Formula & Symmetry & System & Functional & Volume [Å³ per atom] & measured \\
\hline
Mo2W2Ge3Si5 & Pm & +3% [010] uniaxial strain & MACE-MPA-0 (machine-learned potential) & 14.5 & - \\
Ge7Sn & P3m1 & +2% biaxial strain in the (0001) plane & LDA & 24.3 & - \\
MoN & P63/mmc & - & PBE & 10.1 & MoN (P63mc): volume 10.01 Å³/atom (diffraction) \\
BaAl2ZrO6 & R32 & at 1.5 GPa & PET-OMAD-S (machine-learned potential) & 10.7 & - \\
Cr3Si-type OsMo3 & - & - & optB86b-vdW & 15.3 & volume 15.33 Å³/atom (diffraction) \\
3C-SiC & F-43m & - & r2SCAN & 10.3 & volume 10.35 Å³/atom (diffraction) \\
CsCl-type AlIr & - & P = 2 GPa & optB88-vdW & 13.8 & - \\
CoCdMgO3 & P3m1 & - & PBEsol & 12.9 & - \\